| Formula | Space group | Case | Method | Remark | Result | experiment |
|---|---|---|---|---|---|---|
| V2TaWC4 | C2/m | - | DFT (PBEsol) | - | E_form -0.38 eV atom⁻¹ | - |
| rhombohedral Mg2O6SiTi | R3 | uniaxial strain ε = -1.2% along [11-20] | DFT (PBEsol) | - | average transverse strain 0.344 % | - |
| tetragonal Co4Fe5Ni | P4/mmm | +0.5% biaxial strain parallel to (001) | EAM (force field) | - | volume per atom 11.4 Å3/atom | - |
| AlB2-type B2Hf | - | at 16 GPa | DFT (PBEsol) | - | (V − V0)/V0 -5.319 % | - |
| hcp Y | P63/mmc | at 3 GPa | DFT (PBEsol) | - | volume per atom 29.3 Å3/atom | Y (P63/mmc) at ambient pressure: volume 33.18 Å³/atom (diffraction) |
| orthorhombic Na3Nb2O9Ta | Cmmm | - | SevenNet-0 (machine-learned potential) | - | E_form -2.51 eV atom⁻¹ | - |
| orthorhombic MgO4SiZn | Imma | uniaxial strain ε = +2.4% along [010] | rigid-ion Morse (force field) | - | total energy per atom referenced to zero strain 4.237 meV per atom; uniaxial stress (+ tensile, − compressive) 5.825 GPa | - |
| trigonal SeTe | P3221 | -0.8% biaxial strain parallel to (0001) | PET-OMat-S+D3(BJ) (machine-learned potential) | without LO-TO splitting | highest optical phonon frequency at Γ 181 cm^-1 | - |
| tetragonal CNa2SeZn2 | P4mm | uniaxial strain ε = -2.4% along [001] | DFT (PBEsol) | - | computed bandgap 0.65 eV | - |
| trigonal AuCuSn2 | P-31m | uniaxial strain ε = +1.2% along [1-100] | DFT (PBEsol) | - | average transverse strain -0.466 % | - |
| Nb2CN | Cmmm | +0.75% shear strain between [010] and [001] | PET-MAD-S 1.6 (machine-learned potential) | - | total energy per atom referenced to zero strain -0.217 meV per atom; shear stress 0.027 GPa | - |
| PbSc2TiO6 | R32 | at 9 GPa | r2SCAN meta-GGA | - | (V − V0)/V0 -6.225 % | - |